| crystal | symmetry | system | functional | result | lab value |
|---|---|---|---|---|---|
| rutile WO2 | P42/mnm | -1% biaxial strain in the (110) plane | PBEsol | unit-cell parameter a 4.936 Å; length of lattice vector c 2.644 Å; ρ 11.13 g/cm3; average nearest-neighbor distance ⟨d_NN⟩ 1.954 Å; min. O–1NN distance 1.942 Å; d_max from O to its first coordination shell 2.035 Å | unstrained WO2 (monoclinic, P21/c): density 10.8 g/cm³ (298 K) |
| Nb2LiKO6 | R3m | +1.6% (0001) biaxial strain | r²SCAN | unit-cell parameter a 5.849 Å; ρ 3.408 g/cm3; average nearest-neighbor distance ⟨d_NN⟩ 1.933 Å; min. O–1NN distance 1.798 Å; d_max from O to its first coordination shell 1.844 Å; ε_zz (z normal to the (0001) plane) -0.447 % | - |
| SnGeSi14 | P-42m | - | r²SCAN | unit-cell parameter a 5.521 Å; length of lattice vector c 11.04 Å; ρ 2.885 g/cm3; average nearest-neighbor distance ⟨d_NN⟩ 2.377 Å; min. Si–1NN distance 2.358 Å; d_max from Si to its first coordination shell 2.531 Å | - |
| stishovite (SiO2) | P42/mnm | at 3 GPa | PBE | unit-cell parameter a 4.214 Å; length of lattice vector c 2.688 Å; ρ 4.180 g/cm3; average nearest-neighbor distance ⟨d_NN⟩ 1.772 Å; min. Si–1NN distance 1.772 Å; d_max from Si to its first coordination shell 1.826 Å | SiO2 (P42/mnm) at ambient pressure: a = 4.179, c = 2.665 Å (powder); SiO2 (stishovite, tetragonal, P42/mnm) at ambient pressure: density 4.2874 g/cm³ (X-ray) |
| SnMoSe4 | P-3m1 | at 3 GPa | PBE+D3(BJ) | unit-cell parameter a 3.464 Å; length of lattice vector c 24.08 Å; ρ 7.042 g/cm3; average nearest-neighbor distance ⟨d_NN⟩ 2.629 Å; min. Mo–1NN distance 2.562 Å; d_max from Mo to its first coordination shell 2.565 Å | - |
| Ta2PSbS2 | Cm | - | PBE | unit-cell parameter a 8.855 Å; length of lattice vector b 3.300 Å; length of lattice vector c 8.096 Å; ρ 8.194 g/cm3; average nearest-neighbor distance ⟨d_NN⟩ 2.517 Å; ∠(a, c) of the conventional cell 97.57 degrees | - |
| PdF2-type MgF2 | - | - | PBE | unit-cell parameter a 5.001 Å; ρ 3.309 g/cm3; average nearest-neighbor distance ⟨d_NN⟩ 2.042 Å; shortest interatomic distance involving Mg 2.042 Å | MgF2 (P42/mnm): density 3.148 g/cm³ (theoretical density) |
| rhombohedral Bi2Se3 | - | - | PBE+D3(BJ) | unit-cell parameter a 4.148 Å; length of lattice vector c 28.36 Å; ρ 7.721 g/cm3; average nearest-neighbor distance ⟨d_NN⟩ 2.906 Å | a = 4.14 Å, density 7.51 g/cm³ (298 K) |
| La2Br3I3 | P-6 | - | PBE | unit-cell parameter a 8.584 Å; length of lattice vector c 4.553 Å; ρ 5.133 g/cm3; average nearest-neighbor distance ⟨d_NN⟩ 3.201 Å | - |
| V4MnK2O13 | I4mm | - | PBE+U | unit-cell parameter a 7.842 Å; length of lattice vector c 10.78 Å | - |
| MnKRb2F7 | P4/mbm | - | PBE+U | unit-cell parameter a 8.144 Å; length of lattice vector c 5.959 Å | - |
| Li3NaH4 | Pmmm | - | r²SCAN | unit-cell parameter a 2.968 Å; ρ 1.049 g/cm3; average nearest-neighbor distance ⟨d_NN⟩ 2.049 Å | - |